1. Ga5P4As (R3m): PET-MAD-S 1.6+D3(BJ) (machine-learned potential) formation energy -0.50 eV per atom
2. hafnium tetrachloride (HfCl₄) (P2/c, no. 13), shear strain of +2.25% between the [010] and [001] directions: PBE+D3(BJ) mean distance to the nearest neighbour 2.384 Å, shortest distance from Cl to its first shell of neighbours 2.317 Å, longest distance from Cl to its first shell of neighbours 2.654 Å
3. BiNb2PS4 (P-3m1): PET-OMAD-S (machine-learned potential) elastic constant C44 12.49 GPa, Poisson's ratio (Hill average) 0.347
4. GaAl₂As₂Sb (Cm, no. 8): MACE-MPA-0+D3(BJ) (machine-learned potential) volume 24.6 Å³ per atom
5. ScPb2SbO6 (P4/mmm), +1.2% biaxial strain in the (100) plane: r²SCAN lattice constant c 4.121 Å, density 8.280 g/cm³, mean distance to the nearest neighbour 2.160 Å, shortest distance from Sc to its first shell of neighbours 2.061 Å, longest distance from Sc to its first shell of neighbours 2.111 Å, strain normal to the (100) plane -0.883 %
6. Cr2OTeBr2 (Pmm2): PBE density of states within about 0.2 eV of the Fermi level 0.551 states/eV per atom, spin polarisation near the Fermi level 89.41 %, largest spin moment on one atom 3.349 μB
7. α-CdSO4 (Pmn21): MACE-MPA-0 (machine-learned potential) volume 12.8 Å³ per atom; vs experiment: volume 12.12 Å³/atom (diffraction)
8. W2GeSi3 (Amm2), +3% biaxial strain in the (100) plane: PET-OMAD-S (machine-learned potential) volume 14.4 Å³ per atom
9. Cd₂SeTe (P3m1, no. 156), pressurized to 2 GPa: PBEsol (remark: without LO-TO splitting) highest zone-center phonon 197 cm⁻¹
10. Heusler FeCo₂In (Fm-3m, no. 225), pressurized to 3 GPa: r²SCAN (remark: doubtful) density of states within about 0.2 eV of the Fermi level 0.483 states/eV per atom, spin polarisation near the Fermi level -30.93 %
11. FeCoPdNi (Pmmm, no. 47), uniaxially strained by -3% along [100]: PBEsol magnetic moment 1.37 μB per atom; vs experiment: unstrained FeCoPdNi (alloy, Fm-3m): saturation moment per atom 1.453 μB (50 K, isothermal magnetization)
12. Cs₄TlVP₄ (I222, no. 23): SevenNet-0 (machine-learned potential) formation energy -0.36 eV per atom
13. CuBiO₂ (Immm, no. 71), -1.5% biaxial strain parallel to (010): r²SCAN longest distance from O to its first shell of neighbours 1.810 Å, strain normal to the (010) plane 0.779 %
14. Ge₅SiN₈ (R-3m, no. 166): PET-OMat-S+D3(BJ) (machine-learned potential) volume 9.7 Å³ per atom
15. Sb4SeTe5 (P1), -1% biaxial strain in the (010) plane: LDA volume 30.1 Å³ per atom
16. Ga (Cmce), +3.6% biaxial strain in the (100) plane: PBE lattice constant a 4.451 Å, lattice constant b 8.037 Å, lattice constant c 4.740 Å, density 5.462 g/cm³, mean distance to the nearest neighbour 2.593 Å, shortest distance from Ga to its first shell of neighbours 2.593 Å; vs experiment: Ga (Cmce): a = 4.523, b = 7.661, c = 4.524 Å (diffraction, on the paper's own axes); unstrained Ga (Cmce): density 5.904 g/cm³ (near STP)
17. GeSi₂P₄ (P2₁/m, no. 11): PET-OMat-S (machine-learned potential) volume 22.6 Å³ per atom
18. TiSn₂S₃Se₃ (P3m1, no. 156), uniaxially strained by -0.8% along [1-100]: PBE+D3(BJ) (remark: doubtful: the cells may differ in a second way, such as a distortion that only some of them made, so their differences needn't come from the stated change) calculated band gap 0.20 eV
19. NaAgH₂O₂ (P2₁2₁2, no. 18), uniaxially strained by +3% along [100]: PBE0@PBE calculated smallest direct gap 4.069 eV
20. rock-salt AgCl (Fm-3m), +1% biaxial strain in the (001) plane: LDA lowest optical phonon at the zone centre (negative if imaginary) 116.2 cm⁻¹, mean electronic relative permittivity 5.815, long-wavelength refractive index (mean over directions) 2.411; vs experiment: unstrained AgCl (Fm-3m): electronic permittivity 3.97, refractive index 2
21. ScHf₅ (P-62m, no. 189), pressurized to 2 GPa: r²SCAN calculated band gap 0.00 eV
22. GaAlAs2 (P-3m1): optB88-vdW density of states within about 0.2 eV of the Fermi level 0.441 states/eV per atom, mean Fermi velocity 6.693 10⁵ m/s
23. Mo3ReS4Se4 (Pm), -2.4% biaxial strain in the (001) plane: PBE+D3(BJ) volume 17.7 Å³ per atom
24. rhombohedral potassium niobate, pressurized to 2 GPa: HSE06@PBE calculated smallest direct gap 4.713 eV